First-principles data

- Sn2MgFe3 [P6/mmm, hexagonal]: optPBE-vdW formation enthalpy 0.09 eV atom⁻¹
- AgAlS2 [P3m1]: PET-OMAD-S (machine-learned potential) cell volume per atom 17.9 Å^3/atom [lab value: volume = 18.14 Å³/atom (diffraction)]
- Ag2SrBaS2Se [Cm, monoclinic], P = 2 GPa: HSE12 calculated band gap 2.20 eV
- magnesium hexafluorosilicate [R-3, rhombohedral]: HSE03 lowest optical phonon frequency at Γ (imaginary shown as negative) 60.84 cm^-1
- orthorhombic magnesium silicon nitride: PET-MAD-S 1.6 (machine-learned potential) formation enthalpy -1.39 eV atom⁻¹
- PtMgLiSb [F-43m, cubic]: N12 cell volume per atom 16.6 Å^3/atom
- VNbCuO6 [P1, triclinic]: vdW-DF-C09 largest atomic spin magnetic moment 0.530 μ_B
- BiBa2Na2Sb [P-4m2, tetragonal]: PBEsol formation enthalpy -0.75 eV atom⁻¹